Computed values

Calculations on VSe$_2$ (space group P6$_3$mc) with LDA (remark: doubtful: it includes the strain energy of another functional's geometry) yield an E$_f$ of -0.7 eV per atom.

Calculations on CsPbBiCl$_6$ (space group P312) with PBEsol+D3(BJ) (remark: doubtful: it includes the strain energy of another functional's geometry) yield an E$_f$ of -1.4 eV per atom.

Calculations on InGa$_3$P$_2$Sb$_2$ (space group Pm) with PBEsol+D3(BJ) (remark: doubtful: it includes the strain energy of another functional's geometry) yield an E$_f$ of -0.1 eV per atom.

With r2SCAN, we obtain for Si5C (space group P3m1) an E$_f$ of 0.3 eV per atom.

Calculations on Cs$_2$CaTeS (space group Ima2) with PET-OMat-S (machine-learned potential) yield an E$_f$ of -1.4 eV per atom.

With r2SCAN+rVV10, we obtain for In2ZrTi (space group P4mm) an E$_f$ of -0.1 eV per atom.

Calculations on Mg$_3$Pt$_2$In (space group P4/mmm) with r2SCAN+SOC yield an E$_f$ of -0.6 eV per atom.

Calculations on HfPtGa (space group P$\bar{6}$m2) with r2SCAN yield an E$_f$ of -0.9 eV per atom.

With SevenNet-l3i5 (machine-learned potential), we obtain for Sr$_2$CdO$_3$ (space group Imm2) an E$_f$ of -2.2 eV per atom.

Calculations on Mg$_2$ZnO$_3$ (space group Immm) with SevenNet-l3i5 (machine-learned potential) yield an E$_f$ of -1.9 eV per atom.

Calculations on Ba$_2$Au (space group Cmce) with AM05 (remark: doubtful: it relaxed to a cell whose proportions differ from the given one's by over 8%) yield an E$_f$ of -0.3 eV per atom.

Calculations on CaMg3O2S2 (space group C2) with SevenNet-l3i5+D3(BJ) (machine-learned potential) yield an E$_f$ of -2.1 eV per atom.

Calculations on LaTi$_2$MgC (space group P4/mmm) with HSE06 yield an E$_f$ of 0.0 eV per atom.

With WC, we obtain for Hf$_3$Bi (space group Pm$\bar{3}$n) an E$_f$ of -0.1 eV per atom.

Calculations on BeCdGe$_2$As$_4$ (space group I$\bar{4}$2m) with PBEsol+D3(BJ) (remark: doubtful: it includes the strain energy of another functional's geometry) yield an E$_f$ of 0.0 eV per atom.

With PBEsol, we obtain for LuNi$_2$Si$_2$ (space group I4/mmm) an E$_f$ of -0.9 eV per atom.

With PBEsol, we obtain for CsIn4Br5 (space group I4/m) an E$_f$ of -0.9 eV per atom.

With r2SCAN+SOC, we obtain for monoclinic GeNbSi2C3Sn (space group Cm) an E$_f$ of 0.3 eV per atom.

With r2SCAN+SOC, we obtain for Zr2Si (space group I4/mcm) an E$_f$ of -0.8 eV per atom. Experiment gives it a formation enthalpy of -50 kcal/mol (CuAl2 type, 298 K).

With PET-MAD-S 1.6 (machine-learned potential), we obtain for NaInS$_2$ (space group P$\bar{3}$m1) an E$_f$ of -1.1 eV per atom.

Calculations on PdNi$_3$Ge$_2$ (space group P4mm) with PET-OMat-S (machine-learned potential) yield an E$_f$ of -0.3 eV per atom.

With HSE06, we obtain for AgCuCdSiTe$_4$ (space group I$\bar{4}$) an E$_f$ of -0.3 eV per atom.

Calculations on Hf$_2$SnTiO$_8$ (space group Cmm2) with HSE06 yield an E$_f$ of -3.0 eV per atom.

With r2SCAN, we obtain for Cd$_2$HgSTe$_2$ (space group I$\bar{4}$m2) an E$_f$ of -0.5 eV per atom.

Calculations on Cd$_2$ZnS$_2$Te (space group Imm2) with PET-OMAD-S (machine-learned potential) yield an E$_f$ of -0.5 eV per atom.

Calculations on Be$_2$SnGeAs$_4$ (space group I$\bar{4}$) with PBEsol yield an E$_f$ of -0.2 eV per atom.

Calculations on SrCd$_2$Sn$_2$ (space group I4/mmm) with HSE06 (remark: doubtful: it includes the strain energy of another functional's geometry) yield an E$_f$ of -0.3 eV per atom.

Calculations on NaIO$_3$ (space group R3m) with r2SCAN yield an E$_f$ of -0.9 eV per atom. Experimentally, NaIO3 (Pnma) has a formation enthalpy of -481.8 kJ/mol (298.15 K, National Bureau of Standards evaluation of thermochemical measurements).

Calculations on BaSrPCl (space group R3m) with r2SCAN yield an E$_f$ of -1.9 eV per atom.

Calculations on VTa$_2$Nb$_2$ (space group C2/m) with r2SCAN yield an E$_f$ of 0.0 eV per atom.

With SevenNet-l3i5 (machine-learned potential), we obtain for MgCdPb$_2$Sb$_4$ (space group I$\bar{4}$) an E$_f$ of 0.0 eV per atom.

With GAM, we obtain for CrCu$_4$In (space group F$\bar{4}$3m) an E$_f$ of 0.0 eV per atom.